SiGe (space group No. 166) by optPBE-vdW => V/N 22.2 Å^3/atom
NiAs-type TiS, -2.4% axial strain in the [1$\bar{1}$00] direction by r²SCAN+rVV10 => average DOS within approximately ±0.2 eV of the Fermi level 0.519 states/eV per atom, mean carrier speed at the Fermi energy 2.804 10⁵ m/s, E$_{strained}$ − E$_{unstrained}$ 3.896 meV per atom, stress along the uniaxial loading direction (positive for tension) -3.955 GPa
MgCd$_{3}$O$_{4}$ (space group No. 215) by PBEsol+D3 => wavenumber of the lowest-lying optical phonon at the Brillouin zone centre (negative if imaginary) 74.42 cm-1
MgGeAs$_{2}$ (space group No. 122), under 2 GPa pressure by r²SCAN => cell parameter a 5.910 angstrom, c-axis lattice parameter 10.95 angstrom, mass density 4.287 g/cm3, mean nearest-neighbour distance 2.458 angstrom, average distance from the Mg site to its 4 nearest neighbors 2.585 angstrom
CsZnInBr$_{4}$Cl$_{2}$ (space group No. 5) by GGA-PBEsol => V/N 34.3 Å^3/atom
Ti$_{2}$SSe$_{3}$ (space group No. 6), +3% axial strain in the [100] direction by BEEF-vdW => calculated E$_{gap}$ 0.00 eV
TiRu$_{2}$ (space group No. 227) by GGA-PBEsol => V/N 14.9 Å^3/atom
GeSi3 (space group Pmmn) by r²SCAN => V/N 20.7 Å^3/atom
MgAl$_{2}$Te$_{4}$ (space group No. 82) by r²SCAN => mass density 4.243 g/cm3, mean nearest-neighbour distance 2.660 angstrom, cell parameter a 6.241 angstrom, c-axis lattice parameter 11.83 angstrom, average distance from the Mg site to its 4 nearest neighbors 2.810 angstrom
Fe$_{3}$PdP (space group No. 221) by PET-OMat-S (machine-learned potential) => formation energy per atom 0.29 eV per atom
Ga$_{2}$TeSe (space group No. 187) by DD-r²SCANH+SOC => calculated E$_{gap}$ 1.15 eV [experiment: GaTe0.5Se0.5 (alloy, monoclinic, C2/m): band gap = 1.8 eV (nanostructure, photoluminescence)]
PbLaO$_{2}$F (space group No. 11) by SevenNet-0 (machine-learned potential) => wavenumber of the lowest-lying optical phonon at the Brillouin zone centre (negative if imaginary) 54.60 cm-1